MACE-MPA-0 (machine-learned potential) gives tetragonal Sc₂FeAl₄Sn₂ in I4/mmm a bulk modulus B of 86 GPa.
DFT-HSE06 predicts that orthorhombic Ba₃Sn₂O₇ in Cmmm (-2.4% biaxial strain in the (100) plane) has a longest Ba bond length in the first coordination shell of 2.937 angstrom.
N12 gives Co2Ga2Ge in P-3m1 (+1% biaxial strain in the (0001) plane) an average volume per atom of 13.3 Å³ per atom.
LAK gives 4H-ZnS (+2% uniaxial strain along [0001]) a calculated band gap Eg of 3.21 eV. As measured, unstrained ZnS (4H, P63mc) has a band gap of 3.85 eV.
DFT-r2SCAN predicts that rhombohedral ZnHfO₃ in R-3 (at 6 GPa) has an a of 5.285 angstrom, a unit-cell parameter c of 13.79 angstrom, a mass density of 8.718 g cm⁻³, an average nearest-neighbor distance of 2.013 angstrom and an average distance from the Zn site to its 6 nearest neighbors of 2.133 angstrom.
LAK gives cubic InAlS₃ in Pm-3m a calculated band gap Eg of 0.00 eV.
rVV10 predicts that rhombohedral CO₂ in R-3c (at 2 GPa) has a CBM effective mass of 0.72 mₑ.
PET-MAD-S 1.6 (machine-learned potential) gives hexagonal Li₃Bi in P6₃/mmc an average volume per atom of 20.9 Å³ per atom.
MACE-MPA-0 (machine-learned potential) gives rhombohedral WPt₂Al₄ in R-3m a bulk modulus B of 185 GPa.
DFT-r2SCAN gives tetragonal Sc₂CrIr₉ in P4/mmm a near-Fermi-level density of states (DOS, window half-width ≈ 0.4 eV) of 0.814 states/eV per atom, a spin polarization P close to the Fermi level of 3.81 % and a largest on-site spin moment of 2.237 Bohr magnetons.
rVV10 predicts that triclinic C₅₀H₅₆F₄N₄S₂ in P-1 has an average volume per atom of 9.1 Å³ per atom. In the lab, it shows a volume of 9.86 Å³/atom (293 K, diffraction).
rVV10 gives Sb4TeSe3Cl4 in P3m1 (-0.8% biaxial strain in the (0001) plane) (remark: doubtful: two programs disagree under rVV10) a hole eff. mass (directional harmonic avg.) of 0.855 mₑ.
BEEF-vdW gives V3IrN in Pm-3m a bulk modulus B of 259 GPa.
HSEsol+SOC gives orthorhombic PbZn₄S₃Se₂ in Imm2 a calculated minimum direct energy gap of 2.030 eV.
DFT-PBEsol gives TaAl2O4 in Imma a near-Fermi-level density of states (DOS, window half-width ≈ 0.4 eV) of 0.382 states/eV per atom.
CHGNet 0.3.0 (machine-learned potential) predicts that orthorhombic MgHf₄TiNi₆ in Imm2 (+1% biaxial strain in the (001) plane, other dimensions held) has an E_strained − E_unstrained of 2.719 meV atom⁻¹ and a mean biaxial stress (tension positive) of 2.688 GPa.
DFT-r2SCAN gives CoIr2Ge4 in C2/m a net spin moment of 0.09 μB per atom.
MACE-MPA-0 (machine-learned potential) gives hexagonal ordered ZrRhGa₀.₅Al₀.₅ in P-6m2 an elastic constant C44 of 31.33 GPa, a Poisson's ratio νH in the Hill approximation of 0.368, a longitudinal acoustic velocity (polycrystalline average) of 5.027 km s⁻¹, a transverse elastic wave velocity in the polycrystal of 2.296 km s⁻¹ and a Debye characteristic temperature from elastic data of 299.2 K.
AM05 gives MgTi3Ni4 in R-3m (remark: doubtful: it includes the strain energy of another functional's geometry) a ΔHf of -0.33 eV/atom.
DFT-PBEsol gives rhombohedral ordered In₀.₅Ga₂.₅BP₄ in R3m a ΔHf of -0.17 eV/atom.
WC gives ZrTiPd2Si4 in Pm an average volume per atom of 15.4 Å³ per atom.
r²SCAN+rVV10+SOC predicts that C12H14MnN4O14 in P-1 (at 1.5 GPa) has a net spin moment of 0.11 μB per atom.
DFT-r2SCAN predicts that cubic Ni in Fm-3m has a near-Fermi-level density of states (DOS, window half-width ≈ 0.2 eV) of 1.299 states/eV per atom, a mean Fermi speed of 3.387 10⁵ m/s, a spin polarization P close to the Fermi level of -78.09 %, a Hill-averaged shear modulus GH of 105.5 GPa, a polycrystalline Young's modulus (Hill) of 271.8 GPa and an elastic constant C11 of 302.1 GPa. Experiment gives it a shear modulus of 85.8 GPa, a Young's modulus of 214 GPa (cold drawn) and a C11 of 246.5 GPa (cubic, single crystal, 298 K).
PET-OMAD-S (machine-learned potential) gives hexagonal LiInC in P6₃/mmc (remark: without LO-TO splitting) a highest Γ-point phonon frequency of 551 1/cm.